crystal & symmetry & system & functional & remark & result & observed \\
\hline
FeGa & Pm$\bar{3}$m & - & GGA-PBEsol & - & N(E) within ~0.2 eV of E$_{F}$ 1.159 states/eV per atom; ⟨v$_{F}$⟩ 2.798 10⁵ m/s; spin polarisation in the vicinity of the Fermi level -72.97 %; max. atomic spin moment m$_{s}$ 0.715 μB & - \\
BaAgSn & P4/nmm & - & HSEsol & - & N(E) within ~0.2 eV of E$_{F}$ 0.622 states/eV per atom & - \\
CuSiAsSe & R3m & - & TPSS & - & N(E) within ~0.2 eV of E$_{F}$ 0.095 states/eV per atom & - \\
VPd$_{3}$Se$_{4}$ & P$\bar{4}$3m & - & WC & - & N(E) within ~0.2 eV of E$_{F}$ 1.081 states/eV per atom & - \\
Ti$_{3}$WCu$_{2}$ & P4/mmm & - & r²SCAN & - & N(E) within ~0.2 eV of E$_{F}$ 1.159 states/eV per atom; direction-averaged Drude plasma frequency 4.277 eV; intraband plasma frequency ω$_{p}$ (E ∥ ab) 4.549 eV; Drude plasma energy ħω_p along the c axis 3.674 eV; orientationally averaged ρλ figure of merit 8.713 10⁻¹⁶ Ω m²; ρ$_{0λ}$ within the basal plane 7.510 10⁻¹⁶ Ω m² & - \\
InGeSb$_{2}$ & R$\bar{3}$m & at the lattice parameters of InSnSb$_{2}$ & LAK & - & N(E) within ~0.2 eV of E$_{F}$ 0.644 states/eV per atom; ⟨v$_{F}$⟩ 8.612 10⁵ m/s & - \\
VGe & P2$_{1}$3 & at the lattice parameters of RuGe & TM & - & N(E) within ~0.2 eV of E$_{F}$ 0.514 states/eV per atom & - \\
CaRhGeSi$_{2}$ & I4mm & - & HSEsol & - & N(E) within ~0.2 eV of E$_{F}$ 0.300 states/eV per atom; single-crystal elastic constant C11 95.96 GPa; single-crystal elastic constant C12 133.2 GPa; single-crystal elastic constant C13 94.17 GPa; single-crystal elastic constant C33 185.5 GPa; single-crystal elastic constant C44 42.87 GPa & - \\
CaWF6 & Fm-3m & - & MS-PBEl & doubtful: the average over energy may be far from the value at the Fermi level itself, and can even change the other way & N(E) within ~0.2 eV of E$_{F}$ 1.922 states/eV per atom & - \\
ordered Hf$_{0.75}$Zr$_{0.25}$ & Pmm2 & at the lattice parameters of Sc$_{3}$Zr & optB88-vdW & - & N(E) within ~0.2 eV of E$_{F}$ 0.896 states/eV per atom; ⟨v$_{F}$⟩ 3.257 10⁵ m/s & - \\
ordered Mg$_{0.5}$Zn$_{0.5}$Rh & Fm$\bar{3}$m & - & HSE & - & N(E) within ~0.2 eV of E$_{F}$ 0.399 states/eV per atom; ⟨v$_{F}$⟩ 8.846 10⁵ m/s & - \\
Zr$_{2}$AgAl & Pmmm & - & MS-B86bl & - & N(E) within ~0.2 eV of E$_{F}$ 0.868 states/eV per atom; ⟨v$_{F}$⟩ 3.946 10⁵ m/s & - \\
La$_{2}$Bi & I4/mmm & - & rMS-RPBEl & - & N(E) within ~0.2 eV of E$_{F}$ 1.334 states/eV per atom & - \\
BaCa & P-3m1 & - & LDA & - & N(E) within ~0.2 eV of E$_{F}$ 1.468 states/eV per atom & - \\
PtAu$_{3}$ & P4/mmm & at the lattice parameters of NiAu$_{3}$ & HSE12s & - & N(E) within ~0.2 eV of E$_{F}$ 0.244 states/eV per atom; ⟨v$_{F}$⟩ 11.19 10⁵ m/s & - \\
Au$_{3}$SbSeTe$_{3}$ & R3m & - & HSE & - & N(E) within ~0.2 eV of E$_{F}$ 0.430 states/eV per atom & - \\
PdPt2Bi2 & R-3m & - & TPSS & - & N(E) within ~0.2 eV of E$_{F}$ 0.417 states/eV per atom & - \\
Mn$_{3}$PdC & Pm$\bar{3}$m & - & GGA-PBEsol & not the ground state & N(E) within ~0.2 eV of E$_{F}$ 0.835 states/eV per atom; spin polarisation in the vicinity of the Fermi level 25.09 %; max. atomic spin moment m$_{s}$ 2.471 μB & - \\
SnGe$_{4}$C & I$\bar{4}$m2 & - & PBEsol+SOC & doubtful: the average over energy may be far from the value at the Fermi level itself, and can even change the other way & N(E) within ~0.2 eV of E$_{F}$ 0.207 states/eV per atom & - \\
KIrS$_{2}$ & R$\bar{3}$m & - & LDA & - & N(E) within ~0.2 eV of E$_{F}$ 0.262 states/eV per atom; ⟨v$_{F}$⟩ 2.342 10⁵ m/s & - \\
MnTe2 & P63/mmc & - & vdW-DF2 & not the ground state & N(E) within ~0.2 eV of E$_{F}$ 0.452 states/eV per atom; spin polarisation in the vicinity of the Fermi level 74.27 %; max. atomic spin moment m$_{s}$ 3.307 μB & MnTe2 (Pa-3): ordered moment 4.28 μB (for Mn, 4 K, neutron diffraction) \\
Mo2RhCo & Pmmm & - & HSE & - & N(E) within ~0.2 eV of E$_{F}$ 0.402 states/eV per atom; ⟨v$_{F}$⟩ 6.979 10⁵ m/s & - \\
W2CuPd3 & Pmm2 & on the lattice of W2PtPd3 & LDA & - & N(E) within ~0.2 eV of E$_{F}$ 0.589 states/eV per atom & - \\
PtCoO2 & R-3m & - & r²SCAN & doubtful: the average over energy may be far from the value at the Fermi level itself, and can even change the other way & N(E) within ~0.2 eV of E$_{F}$ 0.112 states/eV per atom & - \\
HfGe$_{2}$ & Cmcm & under uniaxial strain of +2% in the [001] direction & rev-vdW-DF2 & - & N(E) within ~0.2 eV of E$_{F}$ 0.268 states/eV per atom; ΔE vs. the undeformed cell 3.288 meV atom⁻¹; uniaxial tensile stress (negative in compression) 2.920 GPa & - \\
ZrNbV4 & F-43m & -0.5% uniaxial strain along [111] & rVV10 & - & N(E) within ~0.2 eV of E$_{F}$ 1.805 states/eV per atom & - \\
MnOsAl & P4/nmm & under uniaxial strain of +2% in the [100] direction & LDA (VWN) & - & N(E) within ~0.2 eV of E$_{F}$ 0.919 states/eV per atom & - \\
Rh$_{3}$Al & I4/mmm & at the lattice parameters of Ag$_{3}$Al & rev-vdW-DF2 & - & N(E) within ~0.2 eV of E$_{F}$ 1.257 states/eV per atom; ⟨v$_{F}$⟩ 1.800 10⁵ m/s & - \\
LaCuSb & I41md & - & r²SCAN & - & N(E) within ~0.2 eV of E$_{F}$ 0.649 states/eV per atom; direction-averaged Drude plasma frequency 2.727 eV; intraband plasma frequency ω$_{p}$ (E ∥ ab) 2.936 eV; Drude plasma energy ħω_p along the c axis 2.251 eV; orientationally averaged ρλ figure of merit 22.52 10⁻¹⁶ Ω m²; ρ$_{0λ}$ within the basal plane 19.43 10⁻¹⁶ Ω m² & - \\
Ge$_{3}$Se & Cmcm & - & WC & - & N(E) within ~0.2 eV of E$_{F}$ 0.451 states/eV per atom & - \\
Ca$_{2}$MgY & P4mm & - & WC & - & N(E) within ~0.2 eV of E$_{F}$ 1.425 states/eV per atom; ⟨v$_{F}$⟩ 1.886 10⁵ m/s & - \\
B2 VRu & - & under uniaxial strain of +1.5% in the [111] direction & HSE & - & N(E) within ~0.2 eV of E$_{F}$ 1.191 states/eV per atom; ⟨v$_{F}$⟩ 3.998 10⁵ m/s; ΔE vs. the undeformed cell 0.768 meV atom⁻¹; uniaxial tensile stress (negative in compression) 2.422 GPa & - \\